formula  symmetry  case  method  E_f [eV/atom]  experiment
Ba16CuAl6TaSb8S40  Cm, #8  -  HSEsol  -1.5  -
zinc indium sulfide  I-4, #82  -  r²SCAN+rVV10  -0.8  -
KCa2Y2Os6Si6  I4/mmm  -  r²SCAN  -0.6  -
B11C12N9  Pm  -  r²SCAN  -0.7  -
NaLi2TlP2O7  C222_1, #20  -  r²SCAN+rVV10  -2.3  -
SnIr8Si13S11  P1, #1  -  r²SCAN  -0.6  -
cesium lanthanum sulfide (Cs2La2S3)  P-3m1, #164  -  rev-vdW-DF2  -1.8  -
cesium copper vanadium sulfide (CsCu2VS4)  Ama2, #40  -  r²SCAN+rVV10  -1.0  -
thulium nickel phosphide (TmNi4P2)  P4_2/mnm, #136  -  r²SCAN  -0.9  -
CrNb2AsTe3  P2_1/m, #11  -  r²SCAN  -0.5  -
strontium magnesium selenide (Sr2MgSe3)  Cmc2_1, #36  -  r²SCAN+rVV10  -2.0  -
KY2Ge2Te2  R-3m, #166  -  r²SCAN+rVV10  -1.2  -
tin tungsten oxide (Sn3WO6)  R3, #146  -  rev-vdW-DF2  -1.6  -
strontium thorium nitride (SrTh2N3)  P-3m1, #164  -  r²SCAN  -1.6  -
Th2HfTaON5  Pc, #7  -  r²SCAN  -2.1  -
Ag3AuIn2(SO4)6  P-1, #2  -  r²SCANh  -1.3  -
CoNiSb2  P-3m1  -  r²SCAN  -0.1  -
copper scandium oxide (CuSc3O6)  Ibca, #73  -  r²SCAN  -3.0  -
calcium yttrium manganese oxide (Ca2Y2Mn2O9)  P321, #150  -  HSE  -2.7  -
zirconium cobalt boride (Zr3Co11B4)  P6/mmm, #191  -  r²SCAN  -0.3  -
zinc tin phosphide  Pna2_1, #33  -  r²SCAN+rVV10  -0.3  ZnSnP2 (I-42d): formation enthalpy = -86.6 kJ/mol
cobalt gallium arsenide (Co5Ga3As2)  R-3m, #166  spin polarization neglected  r²SCAN+rVV10  0.1  -
tantalum indium carbide (Ta2InC)  R-3m, #166  -  r²SCAN  -0.5  -
Ta2MnCo3  R-3m  -  r²SCAN  -0.1  -
Rh6GeAs3  P-6m2  -  r²SCAN  -0.5  -
Rb7Ga(BF4)Br7  R3m, #160  -  r²SCAN+rVV10  -2.2  -
bismuth nickel titanium oxide (Bi16NiTi15O56)  C2, #5  -  r²SCAN  -2.3  -
nickel indium vanadium oxide (NiIn3V4O16)  P-1, #2  -  r²SCAN+U  -2.1  -
lithium calcium nitride (LiCaN)  Pnma, #62  -  r²SCAN  -0.8  formation enthalpy = -217 kJ/mol, or -0.749 eV/atom (powder, high-temperature oxide melt drop solution calorimetry)
gallium plutonium oxide (Ga5Pu3O12)  Ia-3d, #230  -  r²SCAN  -2.6  -
rubidium indium antimonide (RbInSb)  C2/m, #12  -  r²SCAN+rVV10  -0.5  -
CsAgHg2Si2Te6  P2/c, #13  -  r²SCAN+rVV10  -0.3  -